DFT results

formula	space group	system	experiment	method	remark	result
ZrTiSe4	-	sheet, +1.6% biaxial strain in its plane	-	r²SCAN	without LO-TO splitting	highest-frequency Γ mode without LO–TO splitting 276 1/cm
InGaP2	P3m1	+1.8% shear strain between [1-100] and [11-20]	-	GFN1-xTB (tight binding)	-	elastic strain energy 0.775 meV per atom; shear component of the stress tensor 0.596 GPa
ZrHf4N5	I4/mmm, #139	-	-	r²SCAN	-	cell volume per atom 11.6 Å^3/atom
Zr3GeO8	I-42m	+0.8% biaxial strain in the (001) plane	unstrained Zr3GeO8 (I-42m): volume 10.91 Å³/atom (diffraction)	PET-OMat-S+D3(BJ) (machine-learned potential)	-	cell volume per atom 11.2 Å^3/atom
InAg2Sn	Fm-3m, #225	under 12 GPa	-	PBE	-	cell volume per atom 19.4 Å^3/atom
Ga5PSb4	P4/mmm, #123	under 4.5 GPa	-	r²SCAN	doubtful	DOS near E_F (about ±0.2 eV) 0.401 states/eV per atom
InCuAgPd3	P3m1, #156	-	-	MACE-MPA-0 (machine-learned potential)	-	cell volume per atom 16.1 Å^3/atom
Li8SnO6	P63cm	-	Li8SnO6 (R-3): volume 8.77 Å³/atom (diffraction)	MACE-MPA-0 (machine-learned potential)	-	cell volume per atom 10.4 Å^3/atom
sodium oxide (Na2O)	Fm-3m, #225	strained +1.5% in shear between [001] and [110]	-	PBEsol	-	average distance from each atom to its closest neighbor 2.380 angstrom; minimum distance from O to its nearest neighbors 2.380 angstrom; first-shell O bond distance (max.) 2.409 angstrom
GaAl2PAs2	Cm	-1.5% biaxial strain in the (001) plane	-	SevenNet-0+D3(BJ) (machine-learned potential)	-	elastic strain energy 3.610 meV per atom; avg. in-plane stress (+ = tension) -1.757 GPa
GaInCdSe4	P222, #16	-	-	PBEsol	-	ΔH_f -0.55 eV per atom
calcium thioaluminate (CaAl2S4)	Fd-3m, #227	-	-	PBEsol	without LO-TO splitting	highest-frequency Γ mode without LO–TO splitting 397 1/cm